{"formula": "Sn5GeSi4", "sg": "Imm2", "case": "-3% biaxial strain in the (001) plane", "xc": "PW91", "calculated Eg^dir [eV]": 0.703}
{"formula": "PtCrO2 (platinum chromium oxide)", "sg": "C2/m", "case": "+1.5% uniaxial strain along [001]", "xc": "DFT (PBE)", "cell parameter a [Å]": 4.943, "b-axis length [Å]": 2.946, "c-axis lattice parameter [Å]": 6.446, "mass density [g cm⁻³]": 10.23, "⟨dNN⟩ [Å]": 1.998, "shortest bond length from Cr to its first coordination sphere [Å]": 1.984}
{"formula": "AlInN2 (aluminum indium nitride)", "sg": "P4/nmm", "case": "on the lattice of ScInN2", "xc": "DFT (PBE)", "calculated energy band gap [eV]": 0.54, "expt.": "Al0.5In0.5N (alloy, wurtzite, P63mc): optical gap = 2.56 eV (film, sputtered on sapphire, degenerate n-type 10^20-10^21 cm-3, Burstein-Moss shifted)"}
{"formula": "TiCr3O6 (titanium chromium oxide)", "sg": "R3", "xc": "DFT (PBEsol)", "density of electronic states g(E) within roughly 0.2 eV on either side of the Fermi level [states/eV per atom]": 0.380, "spin polarization ratio near the Fermi energy [%]": -99.75, "maximum spin magnetic moment on a single atom [μ_B]": 2.164}
{"formula": "La3CrPbO8 (lanthanum chromium lead oxide)", "sg": "Cmcm", "xc": "PBE+U", "maximum spin magnetic moment on a single atom [μ_B]": 1.040}
{"formula": "Ge3Si5", "sg": "Cm", "case": "+3% uniaxial strain along [100], other dimensions held", "xc": "DFT (PBEsol)", "calculated energy band gap [eV]": 0.28}
{"formula": "HfNb3N4 (hafnium niobium nitride)", "sg": "Cm", "xc": "DFT (PBEsol)", "density of electronic states g(E) within roughly 0.4 eV on either side of the Fermi level [states/eV per atom]": 0.318}
{"formula": "w-InN", "xc": "DFT (PBEsol)", "volume per atom [A^3/atom]": 15.5, "expt.": "volume = 15.39 Å³/atom (diffraction)"}
{"formula": "Hg5S4Se", "sg": "R3m", "xc": "DFT (PBE)", "heat of formation [eV per atom]": -0.13}
{"formula": "Ta-W compound TaW", "sg": "Cmmm", "case": "+2.4% biaxial strain in the (001) plane", "xc": "PET-OMat-S (machine-learned potential)", "volume per atom [A^3/atom]": 17.5}
{"formula": "Cu-Au-Sn compound CuAuSn8", "sg": "C222", "xc": "PW91", "remark": "doubtful", "density of electronic states g(E) within roughly 0.2 eV on either side of the Fermi level [states/eV per atom]": 0.488}
{"formula": "Ta2NbMoP4 (tantalum niobium molybdenum phosphide)", "sg": "P3m1", "xc": "DFT (PBEsol)", "volume per atom [A^3/atom]": 15.2}